With DFT-r2SCAN, we obtain for Zr2VSi2 (space group P4/mbm) a volume of 17.1 Å³/atom.

Experiment gives C5H7N3S (P21/c) a volume of 10.14 Å³/atom (153 K, diffraction). Calculations on C5H7N3S (space group P21/c, no. 14) with r²SCAN+rVV10 yield a volume of 9.7 Å³/atom.

With DFT-r2SCAN, we obtain for Na2Li8U11W2O44 (space group P-1, no. 2) a volume of 13.3 Å³/atom.

Calculations on La2MnZn3Ge4 (space group P-4m2, no. 115) with DFT-r2SCAN yield a volume of 19.9 Å³/atom.